First-principles data

rhombohedral CsGeCl3 (R3m) (on the r2SCAN+rVV10 structure) was studied in PBE0, where its calculated least direct gap equals 3.09 eV.
Within r2SCAN meta-GGA, α-Bi2O3 (P21/c) is found to have a calculated least direct gap of 2.95 eV. When Bi2O3 (β, tetragonal, P-421c) is measured, the band gap is 2.58 eV.
Within G0W0@r²SCAN, plus r²SCAN's shift by spin-orbit coupling, CsCdAuS2 (Cmme, No. 67) (on the r2SCAN+rVV10 structure) is found to have a calculated least direct gap of 3.67 eV.
Tl3TaS4 (I-43m, No. 217) was studied in r²SCAN-L, where its calculated least direct gap equals 2.84 eV. In the lab, it shows a band gap of 2.6 eV.
perovskite NaMgF3 (Pnma, No. 62) was studied in BEEF-vdW, where its calculated least direct gap equals 6.98 eV.
Within QSGW, ordered In0.5Al0.5P (I-42d, No. 122) (on the r2SCAN structure) is found to have a calculated least direct gap of 2.80 eV. In the lab, In0.5Al0.5P (zincblende random alloy, F-43m) shows a smallest direct gap of 2.6 eV (film, low-temperature optical absorption).
Within HSEsol, pyrite-type OsS2 (Pa-3, No. 205) is found to have a calculated least direct gap of 1.43 eV.
Within B3LYP, tetragonal CsAuCl3 perovskite (on the r2SCAN+rVV10 structure) is found to have a calculated least direct gap of 1.35 eV.
α-Sb5O7I was studied in B3LYP, where its calculated least direct gap equals 3.93 eV. Measurements on Sb5O7I (P21/c) find an optical gap of 3.3 eV (2MC, single crystal, 298 K, optical absorption edge).
Ba2HgS5 (Pnma, No. 62) (on the r2SCAN+rVV10 structure) was studied in an optimally tuned hybrid with spin-orbit coupling, where its calculated least direct gap equals 3.37 eV.
Within PBE0, Rb3Ti3O(PO4)3(P2O7) (Pca2_1, No. 29) is found to have a calculated least direct gap of 5.22 eV. As measured, Rb3Ti3O(PO4)3(P2O7) (Pca21) has a band gap of 3.54 eV (orthorhombic, UV-Vis diffuse reflectance).
half-Heusler TiPtSn (F-43m) was studied in r²SCAN0, where its calculated least direct gap equals 3.09 eV.